Calculated properties

1. HfTiN (P-42_1m, No. 113), 2 + 2 superlattice: PBEsol calculated energy band gap 0.00 eV
2. Sc4AlGaN6 (Pmmn, No. 59), 2 + 2 superlattice: MS2 calculated energy band gap 1.01 eV
3. Y2TaNbO8 (P-1, No. 2), 2 + 2 superlattice: HSE06@PBE calculated energy band gap 5.55 eV
4. HfTiB2 (Pmc2_1, No. 26): r²SCAN+rVV10 calculated energy band gap 0.00 eV
5. WMoSe4 (P-6m2, No. 187): PBE0 calculated energy band gap 2.13 eV [experiment: Mo0.5W0.5Se2 (monolayer, P63/mmc): optical gap = 1.57 eV (monolayer, 300 K, photoluminescence)]
6. Sn2GeSiO8 (Cmmm, No. 65): PBE0 calculated energy band gap 4.16 eV
7. VW (P4/nmm), 2 + 2 superlattice: PBE calculated energy band gap 0.00 eV
8. SnPbSTe (Pm, No. 6), 1 + 1 superlattice: r2SCAN calculated energy band gap 0.56 eV
9. MoTe2, sheet, two layers, turned 180°, Te over a hollow: HSEsol calculated energy band gap 1.54 eV
10. Sb2Se2Te, sheet, two layers, parallel, Se over Se: HSE06 calculated energy band gap 1.06 eV
11. TiMoSe2S2 (P-6m2), 2 + 2 superlattice: HSE03 calculated energy band gap 0.00 eV
12. In2Ga2PAs3 (R3m, No. 160): HSE06 calculated energy band gap 0.34 eV
13. CsCuS2 (Cmcm, No. 63): PBE calculated energy band gap 0.97 eV
14. In2GaAlAs4 (Pmm2, No. 25): GW (G₀W₀@PBE) calculated energy band gap 0.93 eV
15. InGaTe2, sheet, two layers, parallel, Te over Te: PBE+D3 calculated energy band gap 1.08 eV
16. LaYO3 (P3m1, No. 156), 1 + 1 superlattice: HSE06@PBE calculated energy band gap 5.86 eV